- WS₂ [P6₃/mmc, hexagonal], 2D sheet, N = 3 layers: r2SCAN VBM depth below vacuum 5.31 eV [experiment: WS2 (R3m): ionisation energy = 5.74 eV (film, 1 layer)]
- L11 NiCu [R3̄m, rhombohedral], (112̄0) face, 4.9 Å thick: LDA (remark: doubtful) average DOS within approximately ±0.2 eV of the Fermi level 1.358 states/eV per atom
- GaBAs₂ [R3m, rhombohedral], (112̄0) face, 11.2 Å thick: PBE VBM depth below vacuum 4.71 eV
- ordered Si₂.₅Ge₀.₅N₄ [I4̄, tetragonal]: revTPSS (remark: doubtful) harmonic average of the effective mass of holes over crystal directions 1.360 m₀
- NaLi2Sb [P63mc]: MACE-MPA-0+D3(BJ) (machine-learned potential) transverse elastic wave velocity in the polycrystal 2.566 km/s, Debye temperature from elastic constants 304.6 K
- MgCd₂Se₂S [P2₁, monoclinic]: r2SCAN formation enthalpy -1.02 eV atom⁻¹
- ZrVNi₄ [C2/m, monoclinic], (100) face, 15.5 Å thick: PBEsol surface energy σ 2.38 J/m²
- ordered InP₀.₅As₀.₅ [P3m1, trigonal], (112̄0) face, 4.2 Å thick: HSE06@PBE calculated energy gap 2.48 eV
- Ti₃MoSi₈ [Imm2, orthorhombic], Vac(Si)× (next to 2 Mo, 4 Si and 2 Ti), 36-atom cell, chemical potentials of the pure elements: PET-OMat-S (machine-learned potential) formation enthalpy 0.66 eV
- In₃AlGa₂N₆ [P31m, trigonal], Ga(In)×, 36-atom cell, chemical potentials of the pure elements: PBE (remark: doubtful: it includes the strain energy of another functional's geometry) formation enthalpy -1.97 eV
- VSi₃C₄ [P3m1, trigonal]: PBEsol cell length a 3.093 Å, lattice parameter c 10.28 Å
- Sc₂O₃ [R3̄c, rhombohedral], Oᵢ×, supercell of 40 atoms, under oxygen-rich conditions: PBE (remark: doubtful: it includes the strain energy of another functional's geometry) formation enthalpy 1.57 eV